DFT results

At the r2SCAN meta-GGA level, rhombohedral In2 Ni3 Se2 (space group R-3m) shows a density of states within about 0.2 eV of the Fermi energy of 0.512 states/eV per atom.
At the r2SCAN meta-GGA level, tetragonal Ag4 Al1 Cu3 (space group I4/mmm) (uniaxial ε_[001] = +3.6%, ε⊥ = 0) shows a density of states within about 0.2 eV of the Fermi energy of 0.281 states/eV per atom, a strain-induced change in total energy of 8.076 meV atom⁻¹ and a uniaxial stress (+ tensile, − compressive) of 4.617 GPa.
According to r2SCAN meta-GGA, CdWN2 (space group P63/mmc) has a density of states within about 0.2 eV of the Fermi energy of 0.094 states/eV per atom, a shear modulus (VRH average) of 87.82 GPa, an E_VRH of 232.5 GPa, a C11 of 482.1 GPa, a C12 of 177.4 GPa and a C13 of 107.0 GPa.
At the DFT-LDA level, tetragonal Ge2 Mo1 V2 (space group P4/mbm) (biaxial ε∥ = -1%, (110) plane) shows a density of states within about 0.2 eV of the Fermi energy of 0.929 states/eV per atom.
At the rMS-RPBEl level, hexagonal Ag1 Ni1 S2 (space group P63/mmc) (biaxial ε∥ = +2.25%, (0001) plane) shows a density of states within about 0.2 eV of the Fermi energy of 0.708 states/eV per atom, a strain-induced change in total energy of 6.401 meV atom⁻¹ and an average in-plane stress (σxx + σyy)/2 (tensile > 0) of 2.704 GPa.
According to OFR2, Ba2CuH6 (space group I4/mmm) has a density of states within about 0.2 eV of the Fermi energy of 0.154 states/eV per atom.
At the rMS-RPBEl level, RbLiO6 (space group C2/m) shows a density of states within about 0.2 eV of the Fermi energy of 1.425 states/eV per atom.
At the DFT (PBEsol) level, rhombohedral As2 Hg4 Sr1 (space group R-3m) (uniaxial ε_[11-20] = -2.4%, ε⊥ = 0) shows a density of states within about 0.2 eV of the Fermi energy of 0.301 states/eV per atom and a uniaxial stress (+ tensile, − compressive) of -1.833 GPa.
At the MVS level, monoclinic Pt2 S4 Te2 V1 (space group C2/m) shows a density of states within about 0.2 eV of the Fermi energy of 0.388 states/eV per atom and a maximum local spin moment of 1.516 Bohr magnetons.
According to r2SCAN meta-GGA, hexagonal Pt1 Te1 (space group P63/mmc) has a density of states within about 0.2 eV of the Fermi energy of 0.523 states/eV per atom and a mean carrier speed at the Fermi energy of 6.752 10⁵ m/s.
According to WC, hcp Ni (space group P63/mmc) (ε_[0001] = -1.5%, uniaxial) has a density of states within about 0.2 eV of the Fermi energy of 2.008 states/eV per atom, a mean carrier speed at the Fermi energy of 2.096 10⁵ m/s, a spin polarization near the Fermi level of -82.88 % and a maximum local spin moment of 0.658 Bohr magnetons. When unstrained Ni (Fm-3m) is measured, the ordered moment is 0.6 μB (for Ni, reduced to saturation at 0 K).
According to DFT (PBEsol), orthorhombic Ag2 Al6 Cu1 Ni1 (space group Amm2) (same cell size and shape as Ru2NiCuAl6) (remark: doubtful) has a density of states within about 0.2 eV of the Fermi energy of 0.402 states/eV per atom.
According to DFT-LDA, rhombohedral Pt6 Se1 (space group R-3m) has a density of states within about 0.2 eV of the Fermi energy of 0.660 states/eV per atom.
According to DFT-LDA, VRe (space group Imma) has a density of states within about 0.2 eV of the Fermi energy of 0.538 states/eV per atom and a mean carrier speed at the Fermi energy of 5.886 10⁵ m/s.
According to HSE06 hybrid DFT, TiNb3Ga4 (space group Pmm2) (+1% biaxial strain in the (001) plane) has a density of states within about 0.2 eV of the Fermi energy of 0.321 states/eV per atom.
According to DFT-LDA, orthorhombic Al1 Co3 Rh3 Ta1 (space group Amm2) has a density of states within about 0.2 eV of the Fermi energy of 0.987 states/eV per atom.
At the DFT-LDA level, cubic Ag4 Ba1 Y1 (space group F-43m) (same cell size and shape as BaYPt4) shows a density of states within about 0.2 eV of the Fermi energy of 0.776 states/eV per atom.
According to r2SCAN meta-GGA, orthorhombic Al1 Co1 Ru1 Ta1 (space group Pmmm) has a density of states within about 0.2 eV of the Fermi energy of 0.365 states/eV per atom, a mean carrier speed at the Fermi energy of 4.215 10⁵ m/s, a spin polarization near the Fermi level of 88.54 % and a maximum local spin moment of 1.239 Bohr magnetons.
According to DFT-LDA, tetragonal B2 Co2 La1 (space group I4/mmm) has a density of states within about 0.2 eV of the Fermi energy of 0.447 states/eV per atom.
At the DFT (PBEsol) level, trigonal Ni7 Pd2 (space group P-31m) shows a density of states within about 0.2 eV of the Fermi energy of 1.663 states/eV per atom, a spin polarization near the Fermi level of -80.09 % and a maximum local spin moment of 0.752 Bohr magnetons.
At the GAM level, orthorhombic As2 Ga2 N1 Sb1 (space group Imm2) shows a density of states within about 0.2 eV of the Fermi energy of 0.363 states/eV per atom.
According to DFT-LDA, RuNi3Al4 (space group P4/mmm) has a density of states within about 0.2 eV of the Fermi energy of 0.464 states/eV per atom.
According to r2SCAN meta-GGA, ZnAu5P (space group P4/mmm) (remark: doubtful) has a density of states within about 0.2 eV of the Fermi energy of 0.355 states/eV per atom.
At the TASK level, tetragonal Nb1 O6 Pb1 Sn2 (space group P4mm) shows a density of states within about 0.2 eV of the Fermi energy of 0.124 states/eV per atom.